Simulation summary

Task: estimate the rVV10 result for orthorhombic LiBH<sub>4</sub> [Pnma, orthorhombic].
Answer: volume per atom 8.3 Å3/atom

Task: estimate the BLYP result for spinel Ag<sub>2</sub>WO<sub>4</sub>.
Answer: ΔE<sub>f</sub> -1.41 eV atom⁻¹
In experiments on Ag2WO4 (phase not stated), the formation enthalpy is -1.37 eV/atom (298 K).

Q: What does DFT-HSE06 give for orthorhombic TbMnO<sub>3</sub> [Pnma, orthorhombic] (using the r2SCAN-rVV10 relaxed structure) (remark: on the structure from r²SCAN+rVV10, of the electrons alone, at long wavelengths)?
A: The index of refraction (n) is 2.23 and the refractive index anisotropy (Δn) is 0.0952.

Q: What does BLYP give for crednerite (CuMnO<sub>2</sub>)?
A: The calculated direct band gap is 1.12 eV.

Task: estimate the vdW-DF3-opt2 result for beta-LiAl.
Answer: ΔE<sub>f</sub> -0.20 eV atom⁻¹
As measured, it has a formation enthalpy of -48.6 kJ/mol (experimental value quoted from Barin's thermochemical tables).

Q: What does r²SCAN0 give for blue gold (AuIn<sub>2</sub>)?
A: The volume per atom is 23.0 Å3/atom.
When it is measured, the volume is 22.91 Å³/atom (diffraction).

Q: What does RPA give for Si (based on the r2SCAN crystal structure)?
A: The bulk modulus B<sub>0</sub> is 98 GPa.
As measured, it has a bulk modulus of 100 GPa (cubic).

Task: estimate the PBE+D3 result for orthorhombic Ba<sub>3</sub>Tb<sub>2</sub>P<sub>4</sub>S<sub>16</sub> [Pbcn, orthorhombic].
Answer: unit-cell edge length a 18.969 Å, cell length b 10.204 Å and lattice parameter c 12.553 Å
Measurements on it find a = 19.113, b = 10.261, c = 12.616 Å (293 K, diffraction, on the paper's own axes).

Task: estimate the r²SCAN+rVV10 result for FeB-type YNi.
Answer: energy required to separate the solid into free neutral atoms 4.99 eV atom⁻¹

Q: What does DFT-r2SCAN give for monoclinic K<sub>3</sub>YF<sub>6</sub> (remark: the highest polar mode's)?
A: The TO phonon frequency at Γ is 415 cm⁻¹.

Q: What does r²SCANh give for double perovskite Ba<sub>2</sub>ZnWO<sub>6</sub>?
A: The calculated direct band gap is 4.39 eV.

Q: What does PBEsol+U, on the crystal relaxed again in that, with a U of 2.8 eV on Cr give for delafossite CuCrO<sub>2</sub> (remark: the highest of several in any direction)?
A: The wavenumber of the LO mode at the zone centre is 744 cm⁻¹.

Task: estimate the rVV10 result for B2 NiGa.
Answer: volume per atom 12.6 Å3/atom
In experiments on it, the volume is 12.09 Å³/atom (diffraction).

Q: What does BLYP give for hexagonal Lu<sub>5</sub>Sn<sub>3</sub> [P6<sub>3</sub>/mcm, hexagonal]?
A: The volume per atom is 27.6 Å3/atom.

Q: What does RPBE give for cubic Co<sub>3</sub>Al<sub>2</sub>Si<sub>3</sub>O<sub>12</sub> [Ia-3d, cubic]?
A: The spin magnetic moment of Co is 2.58 μB.

Q: What does PBE+U give for HoFeO3 [Pnma]?
A: The unit-cell edge length a is 5.635 Å, the cell length b is 7.692 Å and the lattice parameter c is 5.297 Å.
When it is measured, a = 5.591, b = 7.602, c = 5.278 Å (diffraction, on the paper's own axes).

Task: estimate the vdW-DF2 result for Li<sub>2</sub>WO<sub>4</sub>-I.
Answer: volume per atom 14.2 Å3/atom
In experiments on it, the volume is 13.61 Å³/atom (diffraction).

Task: estimate the DFT (LDA) result for hcp Tb [P6<sub>3</sub>/mmc, hexagonal].
Answer: elastic modulus C<sub>33</sub> 85.7 GPa, elastic modulus C<sub>44</sub> 20.9 GPa and elastic modulus C<sub>66</sub> 27.2 GPa
Measurements on Tb (P63/mmc) find a C33 of 72.25 GPa (single crystal, 295 K, ultrasonic pulse superposition) and a C44 of 21.6 GPa (295 K, measured values compiled by Hearmon).

Q: What does HSEsol give for zincblende HgSe?
A: The rigidity modulus μ of the isotropic aggregate is 16.7 GPa, the Young's modulus (isotropic average) is 45.6 GPa, the ν (polycrystalline) is 0.365, the elastic modulus C<sub>11</sub> is 68.5 GPa, the elastic modulus C<sub>12</sub> is 50.3 GPa and the elastic modulus C<sub>13</sub> is 50.3 GPa.
In experiments on HgSe (F-43m), the shear modulus is 14.8 GPa (isotropic average of measured elastic constants), the Poisson's ratio is 0.361 (isotropic average of measured elastic constants), the C11 is 69 GPa (0 K, 10 MHz ultrasonic pulse-echo) and the C12 is 44 GPa (300 K).

Task: estimate the revTPSS result for V<sub>2</sub>AlC MAX phase [P6<sub>3</sub>/mmc, hexagonal].
Answer: rigidity modulus μ of the isotropic aggregate 140 GPa, Young's modulus (isotropic average) 335 GPa, ν (polycrystalline) 0.197, elastic modulus C<sub>11</sub> 354 GPa, elastic modulus C<sub>12</sub> 80.0 GPa and elastic modulus C<sub>13</sub> 112 GPa
When it is measured, the shear modulus is 116 GPa (polycrystal, ultrasonic speeds of sound), the Young's modulus is 277 GPa (polycrystal, sound velocity) and the Poisson's ratio is 0.2 (211 MAX phase).

Task: estimate the SCAN result for FeSi-type OsSi.
Answer: unit-cell edge length a 4.721 Å
As measured, it has a = 4.729 Å (cubic FeSi type, 300 K).

Q: What does optB88-vdW give for pyrite-type RhSe<sub>2</sub> [Pa-3, cubic]?
A: The ΔE<sub>f</sub> is -0.40 eV atom⁻¹.

Q: What does HSEsol give for scheelite-type PbWO<sub>4</sub>?
A: The volume per atom is 14.7 Å3/atom.
Measurements on PbWO4 (I41/a) find a volume of 14.91 Å³/atom (1 K, diffraction).

Task: estimate the an optimally tuned hybrid result for orthorhombic CsErZnTe<sub>3</sub> [Cmcm, orthorhombic] (using the r2SCAN-rVV10 relaxed structure) (remark: 4f levels left out).
Answer: calculated direct band gap 2.68 eV
Experiment gives it a band gap of 2.12 eV (approximate value).